Benchmark for K3ScMo3O12 (Pca21)

Volume: lab: 18.18 Å³/atom (diffraction) | calculated: DFT (r2SCAN) 18.33 Å³/atom